With DFT (PBEsol), we obtain for CoB (cobalt monoboride) (No. 62) a density of 7.70 g/cm³ and a states at Fermi level of 0.10 per eV per atom. Experimentally, it has a density of 7.25 g/cm³ (291 K). With r2SCAN+U, we obtain for LiCrO3 (No. 62) a net moment of 0.20 μB/atom. With r2SCAN meta-GGA, we obtain for BaSrAuBi (No. 129) a Bader charge of Au of -1.10 e. With r2SCAN+rVV10, we obtain for Dion–Jacobson layered perovskite rubidium calcium tantalate a bulk modulus of 109 GPa. Calculations on TiTc3Ir3B3 (No. 186) with r2SCAN meta-GGA yield a volume of 11.9 Å³/atom. With DFT (PBE), we obtain for Fe2Hf5O12 (No. 2) a largest atomic moment of 3.31 μB, a magnetisation of 0.00 T, a size of the spin polarisation at Fermi level of 0.0 % and a lead of parallel spins over the best other order of -1 meV per magnetic atom. Calculations on ThPt2Si (Pnma) with r2SCAN meta-GGA yield a calculated band gap of 0.00 eV. With evGW0 from PBE, we obtain for CaMgCoH5 (No. 129) a least direct gap by evGW0 of 1.59 eV. With r2SCAN meta-GGA, we obtain for ordered Hf0.5Ti0.5O2 (No. 141) an electronic permittivity by r2SCAN of 4.62. With r2SCAN meta-GGA, we obtain for Ca2EuSiO5 (No. 99) a density of 5.28 g/cm³, an energy above competing phases of 154 meV/atom and a cohesive energy of 5.91 eV/atom. With HSE06 hybrid DFT, we obtain for Na2CaSbH (No. 123) a volume of 21.7 Å³/atom. Calculations on ordered Cs0.5Na0.5AlO2 (No. 5) with a learned potential, which relaxed it where DFT didn't yield a volume, as a learned potential alone relaxes it of 14.72 Å³ per atom, a formation energy, as a learned potential alone relaxes it of -2.852 eV per atom and an energy above rivals, as a learned potential alone relaxes it of 78 meV per atom. With r2SCAN meta-GGA, we obtain for CaAuSn (Pnma) a density of 8.24 g/cm³, an energy above competing phases of 7 meV/atom, a cohesive energy of 3.72 eV/atom and a states at Fermi level of 0.38 per eV per atom. With r2SCAN+rVV10, we obtain for Sc3CNHCl (P2/m) an energy of formation of -1.56 eV/atom. Calculations on InTa7O19 (No. 188) with HSE06 hybrid DFT yield a net moment of 0.00 μB/atom. With r2SCAN meta-GGA, we obtain for Ni2Te3 (P63/mmc) a bulk modulus of 42 GPa. With DFT (PBE), we obtain for UHfTe3 (No. 63) a calculated band gap of 0.00 eV. Calculations on CsHP2O6 (No. 5) with DD-r2SCANH with spin-orbit coupling yield an excess of the least direct gap over the band gap by DD-r2SCANH of 0.00 eV. Calculations on Ta5OsB4 (No. 128) with DFT (PBE) yield a volume of 12.3 Å³/atom. Calculations on KLaSn (No. 62) with HSE06 hybrid DFT yield a calculated least direct gap of 0.98 eV. Calculations on LiSmOs (No. 129) (spin polarization neglected) with r2SCAN meta-GGA yield an energy of formation of 0.15 eV/atom. With r2SCAN meta-GGA, we obtain for LiV2O4 (C2/m) a volume of 10.1 Å³/atom. Experimentally, LiV2O4 (Fd-3m) has a volume of 10.00 Å³/atom (295 K, diffraction). Calculations on Cu2Ni3O5 (C2/m) with r2SCAN meta-GGA yield a largest atomic moment of 1.54 μB, a magnetisation of 0.00 T and a lead of parallel spins over the best other order of -29 meV per magnetic atom. Calculations on Ru9B7P (No. 6) with r2SCAN meta-GGA yield a volume of 10.8 Å³/atom. Calculations on MnWF5 (No. 8) with r2SCAN+U yield a net moment of 0.00 μB/atom. With HSE06 hybrid DFT, we obtain for LiMgGaH6 (No. 102) a calculated band gap of 2.74 eV. Calculations on Ba2Zn2GaGe (P-6m2) with r2SCAN meta-GGA yield an energy of formation of -0.48 eV/atom. Calculations on ZnFeBTe4O12 (I212121) with r2SCAN+U yield an energy of formation of -1.44 eV/atom. Calculations on V2BS (No. 194) with DFT (PBE) yield a net moment of 0.00 μB/atom. Calculations on ThZrSb (No. 129) with r2SCAN+rVV10 yield a net moment of 0.00 μB/atom. With LAK, we obtain for K2SrP6 (No. 187) a density of 2.40 g/cm³. With DFT (PBE), we obtain for KCoO2 (P4/nmm) an energy of formation of -1.17 eV/atom.